Computed values

GW (G₀W₀@PBE) run on SrSc₂TiO₆ (R3, No. 146) finished: calculated VBM–CBM gap = 5.45 eV
PBE+D3(BJ) run on Hg₈S₄Te₃Se (P3m1, No. 156), in the Cd₈S₄Te₃Se lattice finished: calculated VBM–CBM gap = 0.00 eV
HSE06@PBE run on GaAl₂N₃ (Cm, No. 8) finished: calculated VBM–CBM gap = 4.47 eV; vs experiment: GaAl2N3 (alloy, P63mc): band gap 4.87 eV (film, optical transmittance and reflectance)
TPSS run on Ti₃VSi₂Ge₂ (Pmmm, No. 47) finished: calculated VBM–CBM gap = 0.00 eV
DFT-HSE06 run on WSe2, sheet finished: calculated VBM–CBM gap = 2.01 eV
DFT-HSE06 run on BaSrTi₂O₆ (P4/mmm, No. 123), +4.5% shear deformation between [110] and [001] finished: calculated VBM–CBM gap = 3.18 eV; vs experiment: Ba0.5Sr0.5TiO3 (alloy, Pm-3m): optical gap 3.96 eV (film)
DFT (LDA) run on CdHgZr₂S₆ (R32, No. 155), ε_biax = -0.8% in the (0001) plane finished: calculated VBM–CBM gap = 0.69 eV
DFT (LDA) run on ScNi2 (Fd-3m) finished: calculated VBM–CBM gap = 0.00 eV
vdW-DF-cx run on CsHgMoS₄ (F-43m, No. 216) finished: calculated VBM–CBM gap = 0.00 eV
GW (G₀W₀@PBEsol) run on ordered Ge₀.₂₅Si₀.₇₅O₂ (Pmmm, No. 47), -1.5% strain applied along the [001] axis finished: calculated VBM–CBM gap = 6.84 eV
DFT (LDA) run on Ca2NBr (R-3m), +2.25% biaxial strain in the (0001) plane finished: calculated VBM–CBM gap = 2.41 eV
HSEsol run on CaF2-type CrO₂ finished: calculated VBM–CBM gap = 0.94 eV
DFT-PBEsol run on CuScSn₂O₆ (Amm2, No. 38) (remark: doubtful: the gap is so narrow that the bands may be crossed or inverted) finished: calculated VBM–CBM gap = 0.03 eV
rSCAN run on PbSi₄C₄Sn (P3m1, No. 156) finished: calculated VBM–CBM gap = 0.00 eV
DFT (LDA) run on SnMgO₂ (P4mm, No. 99) finished: calculated VBM–CBM gap = 1.35 eV
HSE06@PBE run on Ba₂ZnBi₂ (Ibam, No. 72) (remark: doubtful: the step to a band edge, which was taken from another method's bands, may not hold here) finished: calculated VBM–CBM gap = 0.49 eV
DFT (LDA) run on Sb₃TeSe₂ (P-3m1, No. 164), in the Bi₃TeSe₂ lattice finished: calculated VBM–CBM gap = 0.00 eV
WC run on Ti₂SiN (R-3m, No. 166), ε_biax = +2.25% in the (11-20) plane finished: calculated VBM–CBM gap = 0.00 eV
HSEsol run on SnPtS₂Se₂, 2D form finished: calculated VBM–CBM gap = 1.67 eV
DFT-HSE06 run on cubic BaTiO3 (Pm-3m), +2% uniaxial strain along [001], other dimensions held finished: calculated VBM–CBM gap = 3.12 eV; vs experiment: unstrained BaTiO3 (Pm-3m): band gap 3.41 eV (thermal gap from high-temperature equilibrium conductivity (above 600 C), conductivity minimum vs PO2)
PBE+D3 run on alpha-CuInSe₂, ε_biax = +1.5% in the (001) plane finished: calculated VBM–CBM gap = 0.00 eV; vs experiment: unstrained CuInSe2 (chalcopyrite, I-42d): band gap 1.04 eV (single crystal, 300 K, spectroscopic ellipsometry)
DFT-PBEsol run on MoW₂S₉ (Cmmm, No. 65), P = 4 GPa finished: calculated VBM–CBM gap = 0.00 eV
DFT-PBEsol run on Ti₃Ag₅ (P4/mmm, No. 123), in the Ti₃Pd₅ lattice finished: calculated VBM–CBM gap = 0.00 eV
DFT-PBEsol run on Ti₄AlInN₂ (P-6m2, No. 187) finished: calculated VBM–CBM gap = 0.00 eV